Rb₂S (space group No. 62), (010) facet, slab thickness = 5.0 Å by SCAN → VBM depth below vacuum 2.22 eV
TaMo (space group No. 221) by DFT (PBEsol) → crystal density 14.07 g cm⁻³, average nearest-neighbor distance ⟨dNN⟩ 2.769 Å, avg. distance from Mo to its 8 NNs 2.769 Å, avg. distance from Ta to its 8 NNs 2.769 Å
Al, (111) facet, slab thickness = 16.2 Å by DFT (PBEsol) → density of electronic states g(E) within roughly 0.2 eV on either side of the Fermi level 0.421 states/eV per atom
alpha-CdSO₄, (100) facet, slab thickness = 6.5 Å by DFT (PBEsol) → electron affinity (EA) 4.61 eV
TlPb (space group R-3m), (11-20) surface, 8.6 Å film by DFT-LDA → work function Φ 4.00 eV
TiIrSi₂ (space group No. 26), (010) facet, slab thickness = 9.3 Å by DFT (PBE) → E_surf 1.54 J/m²
MoSTe (space group No. 164) by vdW-DF-cx (remark: doubtful: it includes the strain energy of another functional's geometry) → ΔHf -0.59 eV per atom
c-BN by DFT (PBE) → mean atomic volume 6.0 A^3/atom; vs experimental value: volume = 5.91 Å³/atom (diffraction)
GaAlP₂ (space group No. 122), neutral V(Al), 32-atom host supercell, chemical potentials taken from the elemental phases by DFT (PBEsol) → E_f 4.75 eV
Ga₃AsSb₂ (space group No. 156) by DFT (PBE) (remark: doubtful) → density of electronic states g(E) within roughly 0.4 eV on either side of the Fermi level 0.054 states/eV per atom
Ge2SiN4 (space group I-42d) by PET-MAD-S 1.6 (machine-learned potential) → ΔHf -0.49 eV per atom
WMoN₂ (space group No. 194) by PET-OMat-S (machine-learned potential) → softest optical mode frequency at q = 0 (negative if unstable) 96.80 1/cm
MoW₃Se₂Te₆, freestanding sheet by MACE-MPA-0 (machine-learned potential) → ΔE_mix vs. isostructural 2D W₂SeTe₃ and 2D Mo₂SeTe₃ 6.073 meV per atom
rock salt ZrC, (001) facet, slab thickness = 9.4 Å by optB88-vdW (remark: doubtful: it includes the strain energy of another functional's geometry) → E_surf 1.90 J/m²; vs experimental value: ZrC (Fm-3m): mean surface energy = 0.9 J/m²
anatase TiO₂ (space group No. 141), (100) facet, slab thickness = 3.8 Å by HSEsol → electron affinity (EA) 4.37 eV; vs experimental value: TiO2 (anatase, I41/amd): electron affinity = 4.1 eV (conduction band minimum relative to vacuum)
CrI₃, freestanding sheet by vdW-DF2 → electron affinity (EA) 4.37 eV
Cd2Zn8TeS5Se4 (space group Pm) by DFT (PBE) → average electron effective mass 0.13 m_0
AlIn₂GaO₆ (space group No. 146) by DFT (PBEsol) → C44 74.90 GPa, frequency of the highest optical mode at Γ in the computed cell 644.9 1/cm, ΔE_mix vs. R3 In₃GaO₆ and R3 Al₃GaO₆ 46.34 meV per atom, isotropic Poisson ratio (VRH) 0.315, polycrystalline P-wave velocity 6.867 km s⁻¹, shear sound speed (polycrystalline) 3.572 km s⁻¹
Sc2VN3, (10-10) film, about 8 Å thick ({211} on the underlying cubic axes), with Lu for the outermost Sc by DFT (PBE) → magnetic moment 0.06 μB per atom
SnGeSi4 (space group Cm), In substituting for Si (site 3 of 8), 1 in 24 by SCAN (remark: doubtful: it includes the strain energy of another functional's geometry) → substitutional energy 0.86 eV
TaNbO₅ (space group No. 12), neutral Nb(Ta), 28-atom host supercell, chemical potentials taken from the elemental phases by DFT (PBEsol) → E_f 0.76 eV
SnGeSTe (space group No. 8), (010) facet, slab thickness = 8.4 Å by HSE06@PBE → VBM depth below vacuum 5.03 eV
Nb₂AsP (space group No. 44), (010) facet, slab thickness = 3.4 Å by rev-vdW-DF2 (remark: doubtful: it includes the strain energy of another functional's geometry) → E_surf 2.08 J/m²
PtNiGeSi (space group No. 11), (010) facet, slab thickness = 3.6 Å by PET-OMat-S (machine-learned potential) → E_surf 0.95 J/m²
AlH3 (space group Pnnm), neutral H vacancy (site 2 of 4), 48-atom cell by DFT (PBEsol) → average outward displacement of the defect's nearest neighbors 0.002 Å, maximum host-atom displacement Δr_max 0.237 Å
Bi3Sb3SeTe8 (space group P1), neutral Sb-on-Bi antisite (site 2 of 3), 30-atom cell, from the pure elements by PBE+D3(BJ) → E_f 0.27 eV
HfZr₃Sn₄S₁₆ (space group No. 10) by r2SCAN meta-GGA → mean atomic volume 23.8 A^3/atom
trigonal Te, (0001) facet, slab thickness = 9.9 Å by DFT (PBEsol) → work function Φ 4.39 eV; vs experimental value: Te (P3121): work function = 4.7 eV (contact potential)
Cd4S3O (space group P-43m) by SevenNet-l3i5 (machine-learned potential) → G_VRH 14.86 GPa, polycrystalline Young's modulus (Hill) 41.20 GPa, frequency of the highest optical mode at Γ in the computed cell 340.5 1/cm, ΔE_mix vs. F4̄3m CdO and F4̄3m CdS 33.44 meV per atom, isotropic Poisson ratio (VRH) 0.386, polycrystalline P-wave velocity 4.031 km s⁻¹
ScTaO₄ (space group No. 7), N(O) (site 1 of 4), doped with 12.5% nitrogen by PBE0 → calculated energy separation between the highest filled and lowest empty states 2.696 eV, total spin magnetic moment of the cell 1 Bohr magnetons, largest single-site spin moment (m_max) 0.650 Bohr magnetons
Ba2NbSnO6 (space group P4/mmm), neutral O vacancy (next to 2 Sn), 30-atom cell, from the pure elements by DFT (PBE) → E_f 2.84 eV
body-centered tetragonal In by DFT (PBEsol) → mean atomic volume 25.6 A^3/atom; vs experimental value: volume = 26.02 Å³/atom (diffraction)